HfMn2 [Fd-3m, No. 227] / PBE / volume 14.2 Å³/atom [experiment: HfMn2 (P63/mmc): volume = 14.79 Å³/atom (diffraction)]
orthorhombic perovskite CaVO3 / r²SCAN+U / volume 10.8 Å³/atom
ordered W0.5Mo0.5Br2Cl [C2/m, No. 12] / r²SCAN+U+rVV10 / volume 28.4 Å³/atom
CsCoBr3 [P63/mmc] / r²SCAN+U / volume 32.0 Å³/atom
Lu2GaAlO6 [P21/c] / HSE06 / volume 10.3 Å³/atom
LiYSn [Pnma] / PBE / volume 23.3 Å³/atom
TlAgMg2F6 [Fm-3m, No. 225] / r2SCAN / volume 12.8 Å³/atom
SiPNCl6 [C2/m, No. 12] / r²SCAN+D4 / volume 25.6 Å³/atom
La2NiAlO6 [P21/c] / r²SCAN+U / volume 11.2 Å³/atom
Ca2Ni4GaSi3 [P4mm, No. 99] / r2SCAN / volume 15.5 Å³/atom
GdV2B6 [Immm] / PBE / volume 9.7 Å³/atom
Cs4BaS3 [Cmcm, No. 63] / PBE / volume 54.6 Å³/atom
RbLiSi2O5 [P21/c, No. 14] / r2SCAN / volume 13.6 Å³/atom
Rb2LiScCl6 [Fm-3m] / r²SCAN+rVV10 / volume 25.0 Å³/atom
MnGeO3 [Im-3, No. 204] / r2SCAN / volume 9.8 Å³/atom [experiment: MnGeO3 (Pbca): volume = 12.20 Å³/atom (diffraction)]
NiSi2P3 [Imm2, No. 44] / PBE / volume 17.5 Å³/atom
CsPb2InSe4 [Cmcm, No. 63] / r²SCAN+rVV10 / volume 32.4 Å³/atom
LaSiBr [P-3m1, No. 164] / optB86b-vdW / volume 27.4 Å³/atom
Li8LaC [C2/m, No. 12], spin polarisation off / r2SCAN / volume 21.4 Å³/atom
In3CrTe5 [P3m1, No. 156] / r²SCAN+rVV10 / volume 33.1 Å³/atom
CrMoCl6 [Fdd2, No. 43] / PBE / volume 25.5 Å³/atom
Cs2SrMgBi2 [Pccm, No. 49] / PBE / volume 45.4 Å³/atom
Pd2TeO6 [P312, No. 149] / r2SCAN / volume 11.7 Å³/atom
CeNi2Al5 [Immm, No. 71] / PBE / volume 16.8 Å³/atom [experiment: volume = 16.70 Å³/atom (diffraction)]
KCrF6 [R-3, No. 148] / r²SCAN+U / volume 13.8 Å³/atom
tetragonal BaTiO3 [P4mm] / PBE / volume 13.3 Å³/atom [experiment: volume = 12.81 Å³/atom (298 K, diffraction)]
ScMnCo3Ni [R3m, No. 160] / r2SCAN / volume 12.9 Å³/atom
ScMn8Ge4 [P6/mmm] / r2SCAN / volume 14.2 Å³/atom
LiPO3 [Ibam] / HSE06 / volume 12.1 Å³/atom [experiment: LiPO3 (P21/c): volume = 11.91 Å³/atom (diffraction)]
Fe9V3O16 [P2/m, No. 10] / r²SCAN+U / volume 10.8 Å³/atom
CsCoCl4 [C2/c, No. 15] / r²SCAN+rVV10 / volume 25.9 Å³/atom
Mg3Fe2H14 [P-3, No. 147] / r2SCAN / volume 7.0 Å³/atom